Ce1 Cu2 La3 O8 (Amm2, #38), P = 6 GPa; BEEF-vdW; spin polarisation near the Fermi level: 16.87 %; largest spin moment on one atom: 0.157 μB
Cu1 Ge6 Pt3 (R-3m, #166); PET-OMat-S (machine-learned potential); bulk modulus: 111 GPa
Ge4 Hf1 Pt4 Zr2 (Immm, #71); PET-OMat-S (machine-learned potential) (remark: without LO-TO splitting); highest zone-center phonon frequency: 282 cm-1
Al3P2As (C2/c); GGA-PBEsol; formation energy: -0.32 eV/atom
In4Ga4SeSTe6 (Pm); BEEF-vdW; density of states within about 0.4 eV of the Fermi level: 0.395 states/eV per atom
Co1 Ir1 Pt1 Ti1 (F-43m, #216); HSE (remark: doubtful); density of states within about 0.2 eV of the Fermi level: 0.536 states/eV per atom; spin polarisation near the Fermi level: -47.72 %; largest spin moment on one atom: 1.979 μB
ilmenite-type zinc metagermanate (R-3, #148); rigid-ion Morse (force field); volume: 9.7 Å³/atom
Ba2 Mn1 O6 Pb1 (P-3m1, #164), ferromagnetic alignment; SCAN0; calculated band gap: 3.96 eV
Al4 As1 N1 P2 (P3m1, #156), P = 7.5 GPa; PET-MAD-S 1.6 (machine-learned potential); volume: 17.1 Å³/atom
Cr3 Ga1 Hf1 Se8 (R3m, #160), uud state; DFT-LDA; net magnetic moment: 0.23 μB/atom
Fe4Ni3Pt2 (Imm2); MACE-MPA-0 (machine-learned potential); lowest optical phonon at the zone centre (negative if imaginary): 104.5 cm⁻¹
Co1 Fe3 Mn1 (I4mm, #107); GGA-PBEsol; formation energy: 0.04 eV/atom
Al2 Ir2 Mn1 Pd1 Ti2 (P-4m2, #115), +2.4% (001) biaxial strain; TM; calculated band gap: 0.00 eV
Ge1 Si5 (P-3m1, #164), [0001] axis strained uniaxially by +2%; GFN1-xTB (tight binding); mean electron effective mass: 0.35 m_e
ordered Ga0.5Al0.5As (P3m1, #156); r2SCAN+SOC; hole mass (harmonic mean over directions): 0.208 m_e
In2CuMnS4 (Pmm2); MACE-MPA-0 (machine-learned potential); energy relative to the I-42m order: 2.251 meV/atom
Ge2 Ni3 Ti1 (P6_3/mmc, #194), [0001] axis strained uniaxially by -2.4%; r²SCAN; density of states within about 0.4 eV of the Fermi level: 0.656 states/eV per atom; energy relative to the unstrained cell: 5.192 meV/atom; uniaxial stress, positive in tension: -5.603 GPa
Al3 Zr5 (I4/mcm, #140); GGA-PBEsol; volume: 20.0 Å³/atom
As1 Pd2 Rh2 Sb1 (P4mm, #99); HSE; density of states within about 0.2 eV of the Fermi level: 0.121 states/eV per atom
Au1 Ir5 (P4/mmm, #123); LAK; density of states within about 0.2 eV of the Fermi level: 0.910 states/eV per atom
ScInS2 (R3m); DFT-LDA (remark: doubtful: it includes the strain energy of another functional's geometry); formation energy: -1.48 eV/atom
titanium diselenide (P6_3mc, #186), +0.8% (0001) biaxial strain; rev-vdW-DF2; calculated band gap: 0.00 eV; vs experiment: unstrained TiSe2 (1T, normal state (1x1x1), P-3m1): band gap = 0.08 eV (300 K, ARPES)
Mo15 Se19 Sn2 (R-3c, #167), -1% (0001) biaxial strain; CAM-B3LYP; volume: 22.9 Å³/atom
Cu3 Ti2 (P4/nmm, #129), +1.2% (001) biaxial strain; r2SCAN+D3(BJ); density of states within about 0.2 eV of the Fermi level: 0.333 states/eV per atom; spin polarisation near the Fermi level: -4.63 %; largest spin moment on one atom: 0.329 μB; energy relative to the unstrained cell: 2.799 meV/atom; mean in-plane stress, positive in tension: 2.874 GPa